Calculated properties

| Formula | Symmetry | System | Method | Remark | Result | measured |
|---|---|---|---|---|---|---|
| tetrataenite (NiFe) | - | (1 1 0) surface, slab thickness = 10.5 Å | PBEsol | - | vacuum work function 4.72 eV | - |
| B27 titanium monosilicide(0 0 1) surface | - | slab thickness = 9.9 Å | PBEsol | - | surface energy per unit area 2.70 J/m² | - |
| rock-salt sodium chloride(1 1 0) surface | - | slab thickness = 21.8 Å | PBEsol | - | ionization potential (IP) 6.24 eV | NaCl (Fm-3m): ionisation energy 9 eV |
| rhombohedral C4Si | R-3m | neutral carbon vacancy (site 4 of 4), 70-atom simulation cell | PBE+D3(BJ) | doubtful: the moment doesn't fit the electron count, so bands are partly filled on this k-mesh | net spin magnetic moment per cell 2.444 μ_B; largest local spin magnetic moment μ_spin 0.552 μ_B | - |
| SnZnSe2 | R3m | sheet, 1 layer | PBE+D3(BJ) | - | enthalpy of formation -0.32 eV atom⁻¹ | - |
| CrB-type niobium monoboride | - | - | MACE-MPA-0 (machine-learned potential) | - | volume 11.5 Å^3/atom | volume 11.39 Å³/atom (diffraction) |
| ZnCdTiSnO6 | R3 | - | MACE-MPA-0 (machine-learned potential) | - | bulk modulus B_0 66 GPa | - |
| half-Heusler MgCuBi(1 1 0) surface | - | slab thickness = 6.7 Å | PET-MAD-S 1.6 (machine-learned potential) | - | surface energy per unit area 0.74 J/m² | - |
| bcc niobium | - | substitutional hafnium impurity, 1 of 32 replaced | PBEsol | - | unit-cell edge length a 3.279 Å; average distance from the dopant site to its 8 nearest neighbors 2.889 Å; lattice volume change on a per-atom basis 0.608 % | - |
| Sn2PbGe3Se6 | - | ultrathin sheet | HSE06 | doubtful | ionization potential (IP) 4.95 eV | - |
| NiSi | Pmmn | - | PET-OMat-S (machine-learned potential) | - | enthalpy of formation -0.46 eV atom⁻¹ | NiSi (Pnma): formation enthalpy -89.6 kJ/mol (298 K) |
| rhombohedral Ga2PSb | R3m | germanium dopant on a gallium site (next to 1 P and 3 Sb), 1 of 16 replaced | PBEsol | - | calculated highest occupied to lowest unoccupied eigenvalue gap 0.000 eV | - |
| orthorhombic GaBO2S(0 1 0) surface | Ima2 | slab thickness = 18.0 Å | LDA | doubtful: it includes the strain energy of another functional's geometry | surface energy per unit area 0.63 J/m² | - |
| monoclinic In3AlGa2P3As3(0 1 0) surface | Cm | slab thickness = 18.3 Å | PBEsol | - | calculated energy band gap 0.77 eV | - |
| rhombohedral TiCo | R-3m | - | MEAM (force field) | - | volume 13.2 Å^3/atom | - |
| Nb2O5 | P21/m | sheet, 1 layer | HSE06@PBE | - | calculated energy band gap 4.82 eV | Nb2O5 (phase not stated): band gap 3.4 eV (n-type) |
| orthorhombic tungsten ditelluride | - | ultrathin sheet, thickness of 2 layers | PBE+D3(BJ) | - | vacuum work function 4.34 eV | WTe2 (Pmn21): work function 4.9 eV ((001) face, laser ARPES) |
| rhombohedral zinc silicon nitride(11-20) surface | R3m | slab thickness = 6.1 Å | SevenNet-l3i5+D3(BJ) (machine-learned potential) | - | surface energy per unit area 1.56 J/m² | - |
| tetragonal MoNi | P4/nmm | - | PBE | without LO-TO splitting | top zone-centre optical mode 227 cm⁻¹ | - |
| trigonal SnSi3 | P-3m1 | germanium dopant on a silicon site (next to 4 Si), 1 of 24 replaced | WC | doubtful: it includes the strain energy of another functional's geometry | substitutional energy -0.04 eV | - |
| C15 YIr2 | Fd-3m | cobalt dopant on an iridium site, 1 of 16 replaced | PBEsol | - | substitutional energy 0.63 eV | - |
| triclinic GaAl6PAs6 | P1 | - | PBEsol | - | calculated maximum gap around the Fermi energy 1.300 eV; calculated highest occupied to lowest unoccupied eigenvalue gap 1.300 eV | - |
| trigonal Hf3TiS8 | P-3m1 | - | PBE+D3(BJ) | - | unit-cell edge length a 7.092 Å; unit-cell parameter c 5.695 Å; mass per unit volume 5.623 g/cc; mean NN distance 2.480 Å; average interlayer spacing 5.695 Å | - |
| tetragonal HfWZr4Ti2N8 | I4/mmm | - | PET-OMat-S (machine-learned potential) | - | polycrystalline shear wave velocity 3.914 km s⁻¹; Θ_D (elastic) 579.5 K | - |
| InGaO3 | R-3 | - | MACE-MPA-0+D3(BJ) (machine-learned potential) | - | volume 11.3 Å^3/atom | InGaO3 (P63/mmc): volume 11.42 Å³/atom (diffraction) |
| rhombohedral ZrSi5C6 | R3 | nitrogen dopant on a carbon site (site 4 of 4), with 4.17% nitrogen | mBJ | - | calculated maximum gap around the Fermi energy 1.768 eV; calculated highest occupied to lowest unoccupied eigenvalue gap 0.000 eV | - |
| monoclinic tungsten diphosphide(1 0 0) surface | C2/m | slab thickness = 3.7 Å | r2SCAN | - | calculated energy band gap 0.00 eV | bulk WP2 (Cmc21): band gap 0 eV (a metal, no gap) |
| PdNiBi2 | P-3m1 | - | MACE-MPA-0 (machine-learned potential) | - | lowest zone-center optical phonon frequency (negative if imaginary) 77.40 cm⁻¹ | - |
| triclinic In2Ga3AlAsP5 | P1 | - | PBE | - | calculated energy band gap 1.11 eV | - |
| full-Heusler TiRu2Al(1 1 0) surface | - | slab thickness = 6.4 Å | PBEsol | - | surface energy per unit area 2.61 J/m² | - |
| Ag2ZnSiSe4 | I-4 | (100) surface, 9.0 Å film | optB88-vdW | - | ionization potential (IP) 5.68 eV | - |
| wurtzite cadmium sulfide(10-10) surface | P63mc | slab thickness = 14.3 Å | PBE0@PBE | - | electron affinity 3.94 eV | CdS (P63mc): electron affinity 4.66 eV (photoemission ionisation energy minus band gap) |